Computed values

Calculations on AlIO6Ra [P312] with LDA yield an elastic-constant Debye temperature TD of 386.5 K.
With PBEsol, we obtain for Cd2GaLiSe4 [I-4] an elastic-constant Debye temperature TD of 205.5 K.
With HSE06, we obtain for TiIrGe [P-6m2] an elastic-constant Debye temperature TD of 373.0 K. Experimentally, TiIrGe (Pnma) has a Debye temperature of 399 K (polycrystal, calorimetric, T^3 term of low-temperature specific heat).
Calculations on hcp Au [P6_3/mmc] with PET-OMAD-S (machine-learned potential) yield an elastic-constant Debye temperature TD of 153.1 K. Measurements on Au (fcc, Fm-3m) find a Debye temperature of 165 K.
Calculations on AgGaHf [P-6m2] with HSE06 yield an elastic-constant Debye temperature TD of 314.7 K.
Calculations on Ag5Ba2SSe5Y [Cm] with PBEsol yield an elastic-constant Debye temperature TD of 209.1 K and a directionally averaged hole effective mass (harmonic mean) of 0.507 m_0.
With PBEsol, we obtain for AlCr2Mo [Fm-3m] an elastic-constant Debye temperature TD of 529.1 K.
Calculations on Mg5P4Sr [P-3m1] with optB88-vdW yield an elastic-constant Debye temperature TD of 438.7 K.
With PBEsol, we obtain for As2Fe [Pnnm] (P = 2 GPa) an elastic-constant Debye temperature TD of 541.7 K. Experiment gives As2Fe (Pnnm) at ambient pressure a Debye temperature of 510 K (single crystal, calorimetric, specific heat).
Calculations on KGaGeS4 [I-4] with LDA yield an elastic-constant Debye temperature TD of 256.9 K.
With PBEsol, we obtain for CaLa2SnO6 [R3] an elastic-constant Debye temperature TD of 399.9 K.
Calculations on HgMg2Se4Zn [Pmm2] with PET-OMat-S (machine-learned potential) yield an elastic-constant Debye temperature TD of 211.2 K.